{"formula": "ordered PdGe0.25Si0.75", "sg": "R3", "xc": "SevenNet-0 (machine-learned potential)", "frequency of the lowest Γ-point optical mode (negative values denote imaginary frequencies) [cm⁻¹]": 56.52}
{"formula": "PbZrO2Se", "sg": "P4/mmm", "case": "at 2.5 GPa", "xc": "DFT (PBEsol)", "remark": "without LO-TO splitting", "highest optical phonon frequency at Γ [cm⁻¹]": 437}
{"formula": "LuO4Ta", "sg": "Pc", "xc": "DFT (PBE)", "formation energy [eV per atom]": -3.27}
{"formula": "ordered Cd0.8Zn0.2Se0.8Te0.2", "sg": "R3m", "xc": "HSEsol", "computed energy gap [eV]": 0.63}
{"formula": "CuMg2", "sg": "P6222", "case": "ε_[1-100] = -2%, uniaxial", "xc": "PET-MAD-S 1.6 (machine-learned potential)", "mean atomic volume [Å³/atom]": 17.6, "lab value": "unstrained CuMg2 (Fddd): volume = 18.22 Å³/atom (diffraction)"}
{"formula": "zeta-Nb2O5", "xc": "DFT (PBEsol)", "minimum first-shell distance around O [Å]": 1.806, "distance from O to its farthest first-shell neighbor [Å]": 2.197}
{"formula": "O6PtSr4", "sg": "R-3c", "case": "ε_[1-100] = +2%, uniaxial", "xc": "DFT (PBEsol)", "mean atomic volume [Å³/atom]": 14.8, "lab value": "unstrained O6PtSr4 (R-3c): volume = 14.81 Å³/atom (diffraction)"}
{"formula": "MgN2Si", "sg": "R3m", "case": "-1.5% biaxial strain parallel to (0001)", "xc": "HSE06@PBE", "computed lowest direct bandgap [eV]": 3.000, "lab value": "MgN2Si (Pna21): smallest direct gap = 6.35 eV (film, optical transmittance)"}